DFT results

We ran SevenNet-0 (machine-learned potential) on CuAgLa2 in Pmn2_1 (remark: doubtful: it relaxed to a cell whose proportions differ from the given one's by over 8%) and found that its G_VRH is 7.21 GPa, its Young's modulus (Voigt–Reuss–Hill average) is 20.58 GPa, its Poisson's ratio (Voigt–Reuss–Hill average) is 0.426, its longitudinal sound velocity vl (polycrystalline) is 2.862 km s⁻¹, its isotropic aggregate VS is 1.026 km s⁻¹ and its elastic Debye temperature θD is 115.4 K.

We ran r2SCAN on Au4Er in I4/m and found that its DOS within ~0.2 eV of EF is 1.014 states/eV per atom, its electron spin polarization in an energy window around EF is -72.36 % and its largest local spin magnetic moment μ_spin is 2.830 μ_B.

We ran HISS on the (11-20) surface plane of MoBaF6 in R-3m (11.2 Å film) and found that its largest local spin magnetic moment μ_spin is 1.294 μ_B.

We ran PBEsol on the point defect Cl_S (next to 3 Sn) in a sheet of Sn2TaS4Se2 (1 in 12) and found that its ΔE_sub is -0.62 eV.

When the (110) surface of Hf5Rh4Cu in P4/mmm (9.2 Å film) is calculated with HSE06, the DOS within ~0.2 eV of EF is 0.445 states/eV per atom.

When Cd4HgSeTe4 in I-4 is calculated with SevenNet-l3i5 (machine-learned potential), the E_f is -0.43 eV atom⁻¹.

When the (100) surface of CeCuOS in P4/nmm (3.8 Å film) is calculated with vdW-DF2, the largest local spin magnetic moment μ_spin is 0.894 μ_B.

When the (100) surface plane of Mn2CrSrF8 in Cmmm (7.0 Å film) is calculated with AM05 (remark: not the ground state), the ionization potential is 3.51 eV.

We ran HSE06 on the point defect Si_Au in A15 AuTi3 (1 in 8) and found that its ΔE_sub is -0.57 eV.

When AuCu3-type In3Tm is calculated with HSE06, the net magnetic moment μ is 0.28 μB per atom.

When the (100) surface plane of Pb4MgS4Se in Imm2 (6.1 Å film) is calculated with r2SCAN, the theoretical bandgap is 0.00 eV.

When a neutral Al-on-Cu antisite (next to 3 Ag and 9 Cu) in Ag3Cu2Al3 in P3m1 (32-atom cell) is calculated with v2-sregTM, the DOS within ~0.4 eV of EF is 0.308 states/eV per atom.

When the (001) surface plane of FeMgF4 in C2/c (5.3 Å film) is calculated with r2SCAN, the largest local spin magnetic moment μ_spin is 3.604 μ_B.

We ran LDA on Sr4Ni4Sn2Si5Ge in Cm and found that its DOS within ~0.4 eV of EF is 0.468 states/eV per atom.

We ran PBEsol on C substituting for N in Ba4N2FBr in R-3m (1 in 8) and found that its theoretical energy separation between the highest filled and lowest empty states is 0.112 eV.

We ran HSE06 on the point defect Cd_Al (site 6 of 7) in Al7GaP3As5 in Pm (1 in 14) (remark: doubtful: it includes the strain energy of another functional's geometry) and found that its ΔE_sub is 2.07 eV.

We ran PET-OMat-S (machine-learned potential) on Al6CoGe2 in P-62m and found that its compression modulus is 77 GPa.

When Pd3NiCu2 in P4/mmm is calculated with PBEsol, the unit-cell parameter a is 2.924 Å and the cell parameter along the c axis is 9.042 Å.

When an ultrathin sheet of ordered MoSe1.5Te0.5 in C2/m (2 layers) is calculated with r²SCAN+D3(BJ), the theoretical bandgap is 1.02 eV. Experimentally, MoSe1.5Te0.5 (alloy, P63/mmc) has an optical gap of 1.42 eV (1 layer, photoluminescence peak).

When the (001) surface plane of TiGe in Cmcm (12.8 Å film) is calculated with MACE-MPA-0 (machine-learned potential), the specific surface energy is 1.59 J/m².

We ran DD-RSH-CAM on the point defect Au_Ag (10-fold site) in AgSrO2 in C2/m (1 in 6) and found that its theoretical largest gap near EF is 1.747 eV and its theoretical energy separation between the highest filled and lowest empty states is 1.747 eV.

We ran PBEsol on a (10-11) slab of Ag4Au (about 10 Å thick ({733} on the underlying cubic axes), with Cu for the outermost Ag) and found that its DOS within ~0.2 eV of EF is 0.257 states/eV per atom.

When the point defect W_In in ZnGaInO4 in R3m (1 in 4) is calculated with r2SCAN, the unit-cell parameter a is 3.316 Å, the cell parameter along the c axis is 25.60 Å, the average of the 6 shortest interatomic distances from the doping site is 2.124 Å and the ΔV/V (per-atom volumes) is -0.305 %.

We ran r²SCAN+rVV10 on Fe substituting for Sn in alpha-SnO in P4/nmm (1 in 16) and found that its ΔE_sub is 0.78 eV.